Measurements on Li2O (Fm-3m) find a volume of 8.18 Å³/atom (diffraction).
Task: estimate the DFT-PBE result for Li2O (Pn-3m).
Answer: cell volume per atom 12.3 Å³/atom

Q: What does PET-OMAD-S (machine-learned potential) give for InB2AsBi2 (Cm)?
A: The cell volume per atom is 22.0 Å³/atom.

In experiments on unstrained Ti2N (I41/amd), the volume is 12.58 Å³/atom (diffraction).
Task: estimate the DFT-PBE result for delta′-Ti2N ((001)-plane biaxial strain: +1.6%).
Answer: cell volume per atom 13.0 Å³/atom

Task: estimate the DFT-PBEsol result for SrPbTi2O6 (Fm-3m).
Answer: cell volume per atom 12.0 Å³/atom